Calculated properties

With PBE+U, we obtain for Al₂EuGe (No. 62) a maximum local spin moment of 6.720 Bohr magnetons.
Calculations on Ge3Si (P-6m2) (+3% uniaxial strain along [0001]) with DFT-LDA yield a softest optical mode frequency at q = 0 (negative if unstable) of 53.26 cm-1.
Calculations on AlCuSiSe₄ (No. 82) ((001)-plane biaxial strain: -1.5%) with DFT-LDA yield an atomic volume of 21.6 Å^3/atom.
With r²SCAN, we obtain for SiO2 (P6222) (+1% uniaxial strain along [0001]) a CBM effective mass of 0.52 m₀. Experiment gives SiO2 (amorphous) an electron mass of 0.5 m_e (film, tunnelling effective mass, thermally grown thin oxide, Fowler-Nordheim tunnelling).
With PBE+U, we obtain for SrCa3V2O9 (P-3m1) an a-axis lattice constant of 5.504 Å and a unit cell dimension c of 8.072 Å.
Calculations on Ti2NiSi (I-4m2) with GGA-PBEsol yield an atomic volume of 13.6 Å^3/atom.
Calculations on Sb₈Te₉ (No. 166) with DFT-LDA yield an atomic volume of 31.2 Å^3/atom. In experiments on it, the volume is 31.85 Å³/atom (293 K, diffraction).
With MACE-MPA-0 (machine-learned potential), we obtain for MoVAs₂ (No. 187) (remark: without LO-TO splitting) an ω_max(Γ) of 236 cm-1.
Calculations on NbTa₂Si₆ (No. 21) with MACE-MPA-0 (machine-learned potential) yield a B_0 of 247 GPa.
With MACE-MPA-0 (machine-learned potential), we obtain for Mg3GaAlO6 (R3m) (+1% uniaxial strain along [0001]) an atomic volume of 11.3 Å^3/atom.
With MACE-MPA-0 (machine-learned potential), we obtain for HfZr (P-6m2) (at 1.5 GPa) (remark: without LO-TO splitting) an ω_max(Γ) of 91 cm-1.
Calculations on HfZrTi2Si4 (Pm) (+2% biaxial strain in the (010) plane) with SevenNet-l3i5 (machine-learned potential) yield an atomic volume of 16.6 Å^3/atom.
With PET-OMAD-S (machine-learned potential), we obtain for ordered TiTa₀.₅Nb₀.₅N₂ (No. 160) a formation energy of -1.56 eV atom⁻¹.
Calculations on ordered LiGa₀.₅Al₀.₅O₂ (No. 12) ((010)-plane biaxial strain: +1.5%) with GGA-PBEsol yield an atomic volume of 8.7 Å^3/atom.
Calculations on TaZrHf₂O₈ (No. 38) (-4.5% strain along the [010] axis, no transverse cell relaxation) with GGA-PBEsol yield an average nearest-neighbor distance of 2.040 Å, a distance from zirconium to the closest atom in its first coordination shell of 2.060 Å and a maximum first-shell Zr–neighbour separation r_max of 2.322 Å.
Calculations on Ag2In2IClBr2 (P4mm) with PET-OMat-S (machine-learned potential) yield a formation energy of -0.58 eV atom⁻¹.
With PET-OMat-S+D3(BJ) (machine-learned potential), we obtain for Ba₃SSe₂ (No. 187) (remark: without LO-TO splitting) an ω_max(Γ) of 238 cm-1.
Calculations on AlAgSeTe (No. 9) ((001)-plane biaxial strain: -2.4%) with GGA-PBE yield an energy difference ΔE with respect to the unstrained lattice of 5.144 meV/atom and a half-trace of the in-plane stress tensor (compression negative) of -1.232 GPa.
Calculations on ordered W₀.₇₅Mo₀.₂₅Se₂ (No. 25) (1.5 GPa) with PBE+D3(BJ) yield an atomic volume of 19.3 Å^3/atom.
With LDA (VWN), we obtain for MnGa4 (Im-3m) (+3.6% biaxial strain in the (001) plane) a calculated band-gap energy of 0.00 eV. Experimentally, unstrained MnGa4 (Im-3m) has a band gap of 0 eV (a metal, no gap).
Calculations on TiSiO4 (Cmmm) with PET-MAD-S 1.6 (machine-learned potential) yield an atomic volume of 9.1 Å^3/atom.
With HSE, we obtain for Cu2InAlO4 (P2/m) (-0.8% biaxial strain in the (001) plane) a calculated smallest direct gap of 2.503 eV.
Calculations on AlPt₃ (No. 221) with EAM (force field) yield an atomic volume of 15.0 Å^3/atom.
Calculations on A15 PtNb₃ ([110] axis strained uniaxially by -2%) with PET-OMat-S (machine-learned potential) yield an energy difference ΔE with respect to the unstrained lattice of 4.375 meV/atom and a stress along the uniaxial loading direction (positive for tension) of -4.079 GPa.
With GGA-PBEsol, we obtain for ScAlO3 (R3c) (-3.6% uniaxial strain along [0001], other dimensions held) a softest optical mode frequency at q = 0 (negative if unstable) of 238.2 cm-1, a direction-averaged optical dielectric constant of 4.308, an isotropically averaged refractive index n(λ → ∞) of 2.076 and an optical birefringence (extraordinary minus ordinary) of -0.084.
With GGA-PBEsol, we obtain for ordered Na₀.₇₅Li₀.₂₅S (No. 164) ((0001)-plane biaxial strain: -1.2%) (remark: doubtful) a direction-averaged hole mass m_h (harmonic mean) of 1.495 m₀.
With WC, we obtain for ordered Sn₀.₅Ge₀.₅Se (No. 31) ((010)-plane biaxial strain: +0.8%) a direction-averaged hole mass m_h (harmonic mean) of 0.234 m₀.
Calculations on Na4Mg2CS2 (P4/mmm) with GGA-PBE (remark: without LO-TO splitting) yield an ω_max(Γ) of 374 cm-1.
With GFN1-xTB (tight binding), we obtain for WMo3S6Se2 (Cm) (+4.5% biaxial strain in the (100) plane, other dimensions held) (remark: doubtful: it relaxed to a cell whose proportions differ from the given one's by over 8%) a CBM effective mass of 0.81 m₀.
Calculations on ordered Sc₀.₆In₀.₄N (No. 166) ([0001] axis strained uniaxially by -1%) with vdW-DF-C09 yield a direction-averaged hole mass m_h (harmonic mean) of 0.408 m₀.
With GGA-PBEsol, we obtain for Se (No. 51) ((010)-plane biaxial strain: +0.75%) (remark: doubtful) an energy difference ΔE with respect to the unstrained lattice of 0.907 meV/atom.
With PET-MAD-S 1.6+D3(BJ) (machine-learned potential), we obtain for Sb₂Se₃ (No. 62) ([010] axis strained uniaxially by +2%) an atomic volume of 28.0 Å^3/atom. As measured, unstrained Sb2Se3 (Pnma) has a volume of 26.92 Å³/atom (diffraction).